DFT results

orthorhombic Co4GaAl2Sn (space group Pmmm)
functional: r2SCAN
DOS near EF (about ±0.4 eV): 0.390 states/eV per atom
spin polarization ratio near the Fermi energy: 21.83 %
ω_max(Γ) of the simulation cell: 330.6 cm^-1
maximum spin magnetic moment on a single atom: 0.845 μ_B
ΔH_mix relative to Co4GaAl3 (Pmmm) and Co4GaSn3 (Pmmm): 20.63 meV/atom

L12 Pt3Fe
functional: PBEsol
DOS near EF (about ±0.4 eV): 1.106 states/eV per atom
spin polarization ratio near the Fermi energy: -38.84 %
ω_max(Γ) of the simulation cell: 221.0 cm^-1
maximum spin magnetic moment on a single atom: 3.269 μ_B
expt.: ordered moment = 3.3 μB (Cu3Au type, for Fe, 0 K, saturation moment)

orthorhombic HfGaAl2 (space group Fmmm)
functional: MS-PBEl
DOS near EF (about ±0.4 eV): 0.302 states/eV per atom

rhombohedral BaSr2Sc3Sn3H3 (space group R32)
functional: MS0
DOS near EF (about ±0.4 eV): 0.384 states/eV per atom

hexagonal ZrAuGe (space group P-6m2)
functional: v2-sregTM
DOS near EF (about ±0.4 eV): 0.483 states/eV per atom

tetragonal Cr8Al3B (space group P422)
functional: LAK
DOS near EF (about ±0.4 eV): 0.821 states/eV per atom

orthorhombic Ga3NSb2 (space group F222)
functional: optB88-vdW
DOS near EF (about ±0.4 eV): 0.257 states/eV per atom

TiW2MoS2Se6 (space group Pmm2)
functional: GFN1-xTB (tight binding)
remark: doubtful: it relaxed to a cell whose proportions differ from the given one's by over 8%
DOS near EF (about ±0.4 eV): 0.419 states/eV per atom
ω_max(Γ) of the simulation cell: 356.3 cm^-1

Ba3Sc2ZrO9 (space group P-3m1)
functional: HSE06
DOS near EF (about ±0.4 eV): 0.591 states/eV per atom
isotropic shear modulus μ (Hill approximation): 70.28 GPa
Hill Young's modulus EH: 180.0 GPa
single-crystal elastic constant C11: 224.7 GPa
single-crystal elastic constant C12: 88.36 GPa
single-crystal elastic constant C13: 96.14 GPa

HfZr3Pd8 (space group Immm)
functional: r2SCAN+SOC
DOS near EF (about ±0.4 eV): 0.518 states/eV per atom

orthorhombic CoGe2 (cobalt digermanide) (space group Cmce), +0.75% biaxial strain in the (001) plane
functional: PBEsol
DOS near EF (about ±0.4 eV): 0.456 states/eV per atom
strain-induced change in total energy: 1.324 meV/atom
direction-averaged in-plane stress σip (positive for tension): 2.021 GPa

cubic Ag4Cu4Bi3Sb (space group P-43m)
functional: HISS
DOS near EF (about ±0.4 eV): 0.313 states/eV per atom
ω_max(Γ) of the simulation cell: 167.8 cm^-1
ΔH_mix relative to AgCuSb (F-43m) and AgCuBi (F-43m): -0.199 meV/atom

Hf3TiSe5Te3 (space group P3m1), at 4 GPa
functional: r2SCAN+rVV10
DOS near EF (about ±0.4 eV): 0.272 states/eV per atom

monoclinic Hf3Pt2 (space group C2/m)
functional: r2SCAN
DOS near EF (about ±0.4 eV): 0.864 states/eV per atom

triclinic Pd7PtIn4 (space group P-1)
functional: HSE06
DOS near EF (about ±0.4 eV): 0.256 states/eV per atom
ΔH_mix relative to Pd2In (C2/m) and Pt2In (C2/m): 2.226 meV/atom

trigonal Mo2Pt2Se7Te (space group P3m1)
functional: LDA
DOS near EF (about ±0.4 eV): 0.548 states/eV per atom

hexagonal ZrWN2 (space group P-6)
functional: HISS
DOS near EF (about ±0.4 eV): 0.128 states/eV per atom

monoclinic Pd3PtGe (space group Pm)
functional: PBEsol
DOS near EF (about ±0.4 eV): 0.553 states/eV per atom
ω_max(Γ) of the simulation cell: 269.4 cm^-1
ΔH_mix relative to Pd4Ge (Cmmm) and Pt4Ge (Cmmm): -7.960 meV/atom

B2 ScPt (space group Pm-3m)
functional: LDA
DOS near EF (about ±0.4 eV): 0.644 states/eV per atom

triclinic SnPb7Si4 (space group P1)
functional: WC
DOS near EF (about ±0.4 eV): 0.393 states/eV per atom

Mo4GeSi7 (space group Pmm2)
functional: PBEsol
DOS near EF (about ±0.4 eV): 0.129 states/eV per atom
isotropic shear modulus μ (Hill approximation): 186.5 GPa
Hill Young's modulus EH: 433.6 GPa
ν (Hill average): 0.163
longitudinal wave velocity of the polycrystalline aggregate: 8.302 km/s
transverse elastic wave velocity in the polycrystal: 5.270 km/s

PtNiCu2 (space group P4/mmm)
functional: WC
DOS near EF (about ±0.4 eV): 1.383 states/eV per atom

orthorhombic CaMn2Ge2 (space group Fmmm)
functional: LDA
DOS near EF (about ±0.4 eV): 0.771 states/eV per atom
spin polarization ratio near the Fermi energy: -16.56 %
maximum spin magnetic moment on a single atom: 3.564 μ_B
expt.: CaMn2Ge2 (I4/mmm): ordered moment = 2.7 μB (for Mn, roughly, at 2 K, by neutron diffraction)

SrRu2Si2 (space group I4/mmm)
functional: AM05
DOS near EF (about ±0.4 eV): 0.423 states/eV per atom